Calculated properties

GGA-PBEsol predicts that Y2ScNi9 [R-3m] has a heat of formation of -0.39 eV/atom.
GGA-PBEsol gives monoclinic HfGeSi2O8 [Pm, #6] a mean atomic volume of 9.3 Å³ per atom.
rMS-RPBEl gives tetragonal Co3Ni [I4/mmm, #139] (at 2 GPa) a total magnetic moment per atom of 1.48 μB/atom.
r²SCAN predicts that monoclinic Co2NiCu5 [C2/m, #12] (remark: doubtful: it includes the strain energy of another functional's geometry) has a heat of formation of 0.13 eV/atom.
MS-PBEl predicts that trigonal HfTa3Si2C6 [P3m1, #156] has a mean atomic volume of 13.2 Å³ per atom.
LDA predicts that monoclinic MgCdHg4Se2Te4 [C2, #5] has a computed smallest direct gap of 1.281 eV.
r²SCAN+D3(BJ) predicts that C4H8N2O2Se [P-1] has a mean atomic volume of 9.6 Å³ per atom.
In experiments on Te (P3121), the hole mass is 0.19 m_e. rev-vdW-DF2 gives Te [P41] (remark: doubtful: the gap is so narrow that the bands may be inverted) a hole conductivity effective mass (directional harmonic mean) of 0.331 m0.
In experiments on MoSe2 (P63/mmc) at ambient pressure, the smallest direct gap is 1.54 eV (spectroscopic ellipsometry). DD-PBE0 predicts that hexagonal MoSe2 [P-6m2, #187] (at 1 GPa) has a computed smallest direct gap of 1.895 eV.
r²SCAN predicts that rhombohedral Cd4SnSe2Te3 [R3m, #160] has a heat of formation of -0.46 eV/atom.
BEEF-vdW gives trigonal Cs2LiMnI6 [P-3m1, #164] a mean atomic volume of 42.6 Å³ per atom.
In experiments on C40H60N2O6 (P-1), the optical gap is 1.91 eV (film, optical absorption). HSE06+D3(BJ) gives C40H60N2O6 [P-1] (at 4 GPa) a computed smallest direct gap of 1.597 eV.
r²SCAN gives ZrAu7 [Fm-3m] a computed band-gap energy of 0.00 eV.
r²SCAN gives monoclinic Ir3Se2Te4 [C2/m, #12] (under uniaxial strain of +0.75% in the [100] direction) a density of states within about 0.2 eV of the Fermi energy of 0.175 states/eV per atom, a strain energy Es of 0.698 meV atom⁻¹ and a uniaxial stress σ (positive in tension) of 1.330 GPa.
BLYP gives rhombohedral TaVW2C3 [R3m, #160] a computed band-gap energy of 0.00 eV.
LAK predicts that monoclinic GaAl7Sb2As6 [Pm, #6] (remark: doubtful) has a conduction-band effective mass of 0.35 m0.
r²SCAN gives Cu2GeS3 [Imm2] (+0.5% biaxial strain in the (001) plane) a density of states within about 0.2 eV of the Fermi energy of 0.065 states/eV per atom.
GGA-PBEsol gives tetragonal Ca4Al4P4CN3 [I4mm, #107] (at the lattice parameters of Ca4Fe4P4CN3) a mean nearest-neighbor separation of 1.935 Å and an average distance from the Al site to its 4 nearest neighbors of 2.323 Å.
GGA-PBEsol predicts that monoclinic Mn2RhSe4 [C2/m, #12] (ferromagnetic alignment) has a mean atomic volume of 17.3 Å³ per atom.
BLYP predicts that orthorhombic Lu2ZnNi2 [Immm, #71] (remark: doubtful: it includes the strain energy of another functional's geometry) has a heat of formation of -0.52 eV/atom.
rVV10 gives trigonal Bi4As2S3 [P-3m1, #164] a hole conductivity effective mass (directional harmonic mean) of 0.210 m0, a modulus of rigidity (Hill average) of 27.59 GPa, a Young's modulus (Voigt–Reuss–Hill average) of 68.65 GPa, an elastic stiffness constant C11 of 100.2 GPa and an elastic stiffness constant C12 of 27.59 GPa.
GGA-PBEsol gives Tl3AsSe3 [R3m] (+2.25% uniaxial strain along [1-100]) a strain energy Es of -0.224 meV atom⁻¹ and a uniaxial stress σ (positive in tension) of 0.042 GPa.
LDA predicts that cubic Lu3PbC [Pm-3m, #221] (at the lattice parameters of Lu3SnC) has a density of states within about 0.2 eV of the Fermi energy of 0.388 states/eV per atom.
r²SCAN+rVV10 predicts that HfPoSe4 [P2/m] (remark: doubtful) has a conduction-band effective mass of 0.27 m0.
r²SCAN predicts that monoclinic FePO [P21/c, #14] (remark: doubtful: the cell is unstable against strain in DFT) has a modulus of rigidity (Hill average) of 91.86 GPa, a Young's modulus (Voigt–Reuss–Hill average) of 233.6 GPa, a ν_VRH of 0.272, a longitudinal acoustic velocity (polycrystalline average) of 7.507 km s⁻¹, a transverse elastic wave velocity in the polycrystal of 4.204 km s⁻¹ and a Debye characteristic temperature from elastic data of 627.4 K.
HSE predicts that tetragonal In4Al2Sb3As3 [P-4m2, #115] (ε_biax = -2.4% in the (001) plane) has an E_onset (α = 10 μm⁻¹) of 2.075 eV, a reflectance R at λ = 589 nm of 35.03 %, a refractive index at 589 nm of 3.831, a refractive index at 193 nm of 1.057 and an extinction coefficient k at 193 nm of 2.478.
PET-OMat-S (machine-learned potential) gives tetragonal LaRhSiP [P4/nmm, #129] a heat of formation of -1.21 eV/atom.
r²SCAN gives hexagonal LaPtGe [P63/mmc, #194] (at the lattice parameters of LaCuGe) a mean nearest-neighbor separation of 2.732 Å and an average distance from the Pt site to its 3 nearest neighbors of 2.486 Å.
GW (G₀W₀@PBE) gives orthorhombic CO2 [Pbcn, #60] a computed band-gap energy of 10.32 eV.
MACE-MPA-0 (machine-learned potential) predicts that HfScIr2 [P42/mmc] has a mean atomic volume of 17.3 Å³ per atom.
rVV10 predicts that monoclinic C4H2N4S4 [C2/c, #15] (at 4.5 GPa) (remark: doubtful) has a hole conductivity effective mass (directional harmonic mean) of 2.807 m0.
r²SCAN+rVV10 predicts that SnGeSe2 [P21/c] has a lattice parameter along the a axis of 7.926 Å, a lattice parameter b of 4.568 Å, a c of 11.26 Å, a calculated density of 5.691 g/cm3, a mean nearest-neighbor separation of 2.611 Å and a cell angle beta (conventional cell) of 90.98 degrees.